DFT results

Calculations on γ-tungsten oxide (W18O49) with r2SCAN+D3 yield a spin moment of W of 0.00 μB.
Experiment gives CdP4 (P21/c) a = 5.27, b = 5.19, c = 7.66 Å (X-ray diffraction, on the paper's own axes). Calculations on CdP4 (P2_1/c) with hybrid DFT (HSE06) yield a lattice constant a of 5.295 Å, a lattice constant b of 5.168 Å, a lattice constant c of 7.645 Å and a cell angle β of 99.03 degrees.
Experimentally, Cs2HgSn3Se8 (P212121) has a band gap of 1.96 eV (orthorhombic). With HSE06, corrected for spin-orbit coupling, we obtain for Cs2HgSn3Se8 (P2_12_12_1) a calculated band gap of 2.12 eV.
Measurements on LuPd (Pm-3m) find a volume of 19.91 Å³/atom (diffraction). With DFT (r2SCAN), we obtain for CsCl-type LuPd (Pm-3m) a volume of 19.9 Å³ per atom.